| Formula | Space group | Case | Theory | Remark | Result | observed |
|---|---|---|---|---|---|---|
| Ga₂TeSe | P3m1 | neutral vacant Se site (site 2 of 2), 32 atoms/cell | LDA | - | calculated electronic gap between occupied and empty levels 0.084 eV | - |
| HfTe₅ | Cmcm | 2D slab, 2-layer | PBE+D3(BJ) | - | workfunction 4.38 eV | - |
| LaNi2As2 | P4/nmm | (100) surface, 4.3 Å film | PBE | - | workfunction 3.98 eV | - |
| BaSrIrO₄ | I4mm | - | PBEsol | doubtful | mean density of states in a window of roughly ±0.4 eV centred on E_F 0.431 states/eV per atom | - |
| (010) In₂Te₂S surface | Cm | film 4.3 angstroms in thickness | PBE | - | average nearest-neighbor distance 2.554 angstrom; distance between the top and bottom atomic planes of the slab 3.132 angstrom; shortest interatomic distance 2.422 angstrom | - |
| Ti₃CuAl₂ | P2/m | - | PBE | - | magnetization M 0.10 Bohr magnetons per atom | - |
| ZrHf5C5N | Cm | - | PET-MAD-S 1.6 (machine-learned potential) | - | volume per atom 12.5 Å3/atom | - |
| (110) ZrTi₂N₃ surface | I4/mmm | film 6.5 angstroms in thickness | PBEsol | - | mean density of states in a window of roughly ±0.2 eV centred on E_F 0.386 states/eV per atom | - |
| ZrSn₂S₃Se₃ | P3m1 | - | PBE+D3(BJ) | - | volume per atom 23.4 Å3/atom | - |
| CaHfAg2Sn4 | P4/mmm | - | PBEsol | - | cell length a 4.525 angstrom; lattice parameter c 8.557 angstrom | - |
| (112̄0) WC-type TaC surface | - | film 7.6 angstroms in thickness | LDA | - | workfunction 4.24 eV | TaC (Fm-3m): work function 3.8 eV |
| InAgTe2 | P-421m | - | PBE | - | cell length a 7.332 angstrom; lattice parameter c 4.444 angstrom; volumetric mass density 6.645 g/cm^3; average nearest-neighbor distance 2.894 angstrom; shortest interatomic distance 2.862 angstrom | InAgTe2 (chalcopyrite, I-42d): density 6.12 g/cm³ (X-ray) |
| Mg₂CdZnO₄ | P1 | - | HSE06@PBE | - | calculated largest energy gap near the Fermi level 2.681 eV; calculated electronic gap between occupied and empty levels 2.681 eV | - |
| (100) rutile-type PdF₂ surface | - | film 4.8 angstroms in thickness | PET-MAD-S 1.6 (machine-learned potential) | - | surface energy σ 0.72 J m⁻² | - |
| Ca₄Bi₂O | I4/mmm | - | PBEsol | - | electron band mass 0.20 m_0 | - |
| PbSi₅Ge₆ | P3m1 | substitutional As on the Ge site (site 2 of 6), substituted fraction x = 1/18 | LAK | doubtful: it includes the strain energy of another functional's geometry | substitution energy E_sub 0.74 eV | - |
| 4H-SnS₂ | P6₃mc | 2D slab, 3-layer | MACE-MPA-0+D3(BJ) (machine-learned potential) | - | cleaving energy 0.38 J m⁻² | - |
| ReO₃ | P6₃22 | biaxially strained by +1.5% in the (0001) plane | PBEsol | - | cell length a 4.920 angstrom; lattice parameter c 4.398 angstrom | unstrained ReO3 (P6322): a = 4.848, c = 4.48 Å |
| (112̄0) RbSbF₆ surface | R3̄ | film 7.7 angstroms in thickness | PBEsol | - | calculated VBM–CBM gap 5.33 eV | - |
| WSSe | R3m | sheet, 1 layer | LDA | doubtful | VBM depth below vacuum 6.01 eV | - |
| Zr₂Nb₃CN₄ | Cm | neutral Nb antisite on the Zr site (next to 6 N), 30-atom host supercell, chemical potentials taken from the elemental phases | r2SCAN | doubtful: it includes the strain energy of another functional's geometry | defect formation enthalpy ΔH_f 1.59 eV | - |
| In₂AlP₃ | Imm2 | - | PBEsol | - | volume per atom 23.5 Å3/atom | - |
| (112̄0) Ga₂NAs surface | P3m1 | film 5.4 angstroms in thickness | PBE | - | calculated VBM–CBM gap 0.50 eV | - |
| (010) NbVO₅ surface | Cm | film 9.2 angstroms in thickness | r2SCAN | - | VBM depth below vacuum 7.01 eV | - |
| (110) CsCl-type MnPd surface | - | film 4.3 angstroms in thickness | PBEsol | not the ground state | surface energy σ 1.56 J m⁻² | - |
| Cd₄SSe₃ | P3m1 | substitutional Te on the Se site (site 2 of 3), substituted fraction x = 1/12 | r2SCAN | - | cell length a 4.317 angstrom; lattice parameter c 14.08 angstrom; mean dopant–neighbour distance over the 4 closest atoms 2.782 angstrom; volume change per atom 1.294 % | - |
| In₂GaAlSe₆ | Cm | - | PET-OMat-S+D3(BJ) (machine-learned potential) | - | E_form -0.56 eV per atom | - |
| FeGa3 | P42/mnm | (001) surface, 6.5 Å film | PBEsol | - | average nearest-neighbor distance 2.381 angstrom; distance between the top and bottom atomic planes of the slab 6.219 angstrom; shortest interatomic distance 2.320 angstrom | - |
| (100) Fe₂CoNi surface | Imm2 | film 6.2 angstroms in thickness | PBE | - | average nearest-neighbor distance 2.421 angstrom; distance between the top and bottom atomic planes of the slab 4.889 angstrom; shortest interatomic distance 2.354 angstrom | - |
| löllingite (FeAs₂) | - | substitutional Mn on the Fe site, substituted fraction x = 1/8 | PBEsol | - | total magnetization of the cell 1 μB; largest local spin magnetic moment μ_spin 1.084 μB | - |
| cubic Ag2O | Pn-3m | - | SevenNet-l3i5 (machine-learned potential) | - | volume per atom 18.9 Å3/atom | volume 17.50 Å³/atom (diffraction) |
| Sr₂SbF | P4/mmm | substitutional O on the F site, dopant: O, 25% | PBEsol | - | cell length a 5.154 angstrom; lattice parameter c 4.274 angstrom; mean dopant–neighbour distance over the 4 closest atoms 2.403 angstrom; volume change per atom -0.499 % | - |